Computed values

Crystal, Symmetry, Case, observed, Functional, Remark, Result
Pd4Nb5As4 (110), I4/m, 7.4 Å thick film, -, r2SCAN meta-GGA, -, surface energy σ 1.42 J m-2
hexagonal close-packed Sn, -, -, "Sn (I41/amd): volume 27.06 Å³/atom (298 K, diffraction)", MS0, -, mean atomic volume 26.2 Å^3/atom
Rh6BaSi4, P-6m2, -, -, DFT (PBEsol), -, density of states within about 0.4 eV of the Fermi energy 0.365 states/eV per atom; arithmetic mean of the Voigt and Reuss shear moduli 87.78 GPa; polycrystalline Young's modulus (Hill) 228.7 GPa; c11 299.3 GPa; c12 118.1 GPa; c13 154.8 GPa
Ga2Ir2ScMg, P-3m1, -, -, HSE12, -, calculated energy gap 0.00 eV
MoCo2, Cmcm, -, -, SevenNet-l3i5 (machine-learned potential), -, B0 262 GPa
Ta3Ir, Pm-3n, "Mn substituting for Ta, 1 in 24", -, DFT (PBEsol), doubtful, substitution energy E_sub 0.74 eV
Li2BrI, Cm, -, -, r²SCAN+D3(BJ)-ATM, doubtful, direction-averaged hole mass mh (harmonic mean) 1.252 m₀
Sn2Ni3Au2, R-3m, -, -, HSE03, -, density of states within about 0.4 eV of the Fermi energy 0.366 states/eV per atom
rock-salt InAs, -, "Ni atom occupying an In lattice site (Ni_{In}), substituted fraction x = 1/16", -, r²SCAN+rVV10, -, density of states within about 0.4 eV of the Fermi energy 0.470 states/eV per atom
Pd9Cr2Sb, P4/mmm, "neutral C at an interstitial site (C_{i}), 24-atom cell, chemical potentials of the pure elements", -, AM05, doubtful: it includes the strain energy of another functional's geometry, ΔEf 1.25 eV
Pd2Nb5 (100), I4/mmm, 4.9 Å thick film, -, PBEsol+DMFT, -, largest lasting magnetic moment of any d shell in the paramagnetic regime 0.306 Bohr magnetons; largest unscreened (instantaneous) d-shell local moment 1.843 Bohr magnetons; quasiparticle mass renormalisation 1.185
CuAg5Au6 (001), Immm, 12.1 Å thick film, -, DFT (PBEsol), -, work function φ 4.70 eV